Computed values

MgCo₆Ge₃Si₃ (P6̄m2), under an applied pressure of 1.5 GPa | PBE | lattice constant a: 4.985 Å | lattice constant c: 7.534 Å | density: 6.966 g/cm³ | mean distance to the nearest neighbour: 2.379 Å | shortest distance from Mg to its first shell of neighbours: 2.543 Å | longest distance from Mg to its first shell of neighbours: 2.543 Å
Sc₂InN₃ (Immm), -1.2% (001) biaxial strain | PET-OMAD-S (machine-learned potential) | volume: 11.4 Å³ per atom
YBa₂Cu₃O₇ (Pmmm), under uniaxial strain of +2% in the [100] direction | PET-MAD-S 1.6 (machine-learned potential) | energy relative to the unstrained cell: 2.991 meV/atom | uniaxial stress, positive in tension: 3.537 GPa
ScAuH₂F₂ (R3m), fixed LuAuH₂F₂ cell | PBE+D3(BJ) | mean distance to the nearest neighbour: 1.974 Å | mean distance from the Sc site to its 7 nearest neighbours: 2.063 Å
BAlAsSb (Pmm2) | PBEsol | longest distance from As to its first shell of neighbours: 2.432 Å
Ba₂SrSn₃O₉ (Cmmm) | MACE-MPA-0 (machine-learned potential) | volume: 14.4 Å³ per atom
Mg₅ZnO₆ (P2/m), +2.25% shear, axes [001] and [100] | HSE06 | computed smallest direct gap: 5.383 eV
Ta2NbN3 (P-6m2), -0.8% uniaxial strain along [1-100] | PBE | volume: 10.9 Å³ per atom
Ni | LDA | density of states within about 0.2 eV of the Fermi level: 1.687 states/eV per atom | mean Fermi velocity: 2.801 10⁵ m/s | spin polarisation near the Fermi level: -76.46 % | shear modulus (Hill average): 113.1 GPa | Young's modulus (Hill average): 295.6 GPa | elastic constant C11: 347.1 GPa [measured: shear modulus 76 GPa (fcc), Young's modulus 200 GPa (fcc), C11 245 GPa (single crystal, 300 K)]
Ba₃GeS₄ (Pm3̄m) | MACE-MPA-0 (machine-learned potential) | bulk modulus: 46 GPa
InAl₂GaO₆ (R3), +3% (0001) biaxial strain | HSE06 | computed smallest direct gap: 4.106 eV
hcp Al (P63/mmc), -1% biaxial strain in the (0001) plane | PET-OMat-S (machine-learned potential) | volume: 16.4 Å³ per atom [measured: unstrained Al (Fm-3m): volume 16.60 Å³/atom (diffraction)]
SnGe (P63mc) | PBE | density: 5.327 g/cm³ | mean distance to the nearest neighbour: 2.682 Å | lattice constant a: 4.379 Å | lattice constant c: 7.185 Å | shortest distance from Sn to another atom: 2.682 Å
alpha-Ga, under uniaxial strain of -2% in the [010] direction | PET-OMat-S (machine-learned potential) | lowest optical phonon at the zone centre (negative if imaginary): 63.28 cm⁻¹
CSi₉ (R3m) | GFN1-xTB (tight binding) | volume: 19.8 Å³ per atom
MnS (P6₃/mmc), +3.38% shear, axes [11̄00] and [0001] | r2SCAN | computed band gap: 0.69 eV